First-principles data

At the SevenNet-l3i5 (machine-learned potential) level, the gallium aluminum nitride Ga5AlN6 (Cm, no. 8) (-3.6% biaxial strain in the (001) plane) shows a volume of 11 Å³/atom.
At the PBE level, the lanthanum iron aluminum oxide LaFeAl2O6 (R32, no. 155) (remark: not the ground state) shows a volume of 10 Å³/atom.
At the PBEsol level, Sr2ZrTiO6 (P4/mmm) shows a volume of 13 Å³/atom.
In experiments on unstrained GaPO4 (P3121), the volume is 12.60 Å³/atom (173 K, diffraction). At the MACE-MPA-0 (machine-learned potential) level, GaPO4 (I-4, no. 82) (+1.2% uniaxial strain along [110]) shows a volume of 16 Å³/atom.
According to PBEsol, GeBiSbTe4 (C2/m, no. 12) has a volume of 30 Å³/atom.
At the PBE+D3(BJ) level, BiIn2SbTe6 (R3m, no. 160) (+1% biaxial strain in the (001) plane) shows a volume of 32 Å³/atom.
According to PET-OMAD-S (machine-learned potential), the hafnium zirconium titanium nitride Hf2ZrTi2N5 (Imm2, no. 44) has a volume of 11 Å³/atom.
In experiments on Au2P3 (C2/m) at ambient pressure, the volume is 18.77 Å³/atom (diffraction). According to PET-OMat-S (machine-learned potential), the gold phosphide Au2P3 (C2/m, no. 12) (at 1.5 GPa) has a volume of 19 Å³/atom.